{"compound": "trigonal LaOsSbO₆", "space_group": "P312", "method": "PBEsol", "calculated band-gap energy [eV]": 0.30}
{"compound": "Sb2O3", "space_group": "P21/m", "system": "at 8 GPa", "method": "r²SCANh", "calculated direct band gap [eV]": 3.089, "measured": "Sb2O3 (Pccn) at ambient pressure: band gap 3.32 eV (powder, UV-Vis diffuse reflectance)"}
{"compound": "tetragonal Ca₂IrO₄", "space_group": "I4/mmm", "system": "keeping the Sr₂IrO₄ lattice", "method": "r2SCAN", "mean distance to the closest neighbouring atom [Å]": 2.117, "average distance from the Ca site to its 9 nearest neighbors [Å]": 2.708}
{"compound": "monoclinic CdSnS", "space_group": "P2₁/m", "method": "mTASK", "DOS near E_F (about ±0.2 eV) [states/eV per atom]": 0.209}